trigonal La1 Mg2 Sb2 (P-3m1) | r2SCAN+rVV10 | bulk modulus K: 54 GPa
tetragonal Ga1 Nb1 Zr1 (I4/mmm) | RPA on RPBE's orbitals, for r2SCAN+rVV10's lowest face | γ_RPA: 1.88 J m-2
triclinic Mo13 V2(11-2) surface (P-1) | r²SCAN | surface energy σ: 3.06 J m-2
cubic La3 O6 Y1 (Ia-3), neutral La-site vacancy (V(La)) | r²SCAN | net magnetic moment of the vacancy supercell relative to the pristine supercell: 1 μB
triclinic Ag19 Cu21 (P1) | r²SCAN | formation energy per atom: 0.12 eV atom⁻¹
trigonal Ba7 O48 Rb1 Ru16 (P-31m) | r²SCAN | magnetization M: 0.00 μ_B/atom
Cu4Au5 (I4/mmm) | r²SCAN | calculated energy gap: 0.00 eV
Hf4C3 (C2/m) | r²SCAN | formation energy per atom: -0.97 eV atom⁻¹
orthorhombic La1 Te3 (Cmcm) | optB86b-vdW | calculated energy gap: 0.00 eV [measured: band gap = 0 eV (a metal, no gap)]
cubic Ru3 Ta1 (Pm-3m) | PBEsol | formation energy per atom: -0.18 eV atom⁻¹
cubic Bi4 Cu3 La3 (I-43d) | r2SCAN+rVV10 | theoretical density: 9.52 g/cc | signed distance to the hull of all other phases (positive above): 8 meV per atom | atomization energy per atom: 4.31 eV atom⁻¹
rhombohedral Sb8 Te9 (R-3m) | rev-vdW-DF2 | formation energy per atom: -0.10 eV atom⁻¹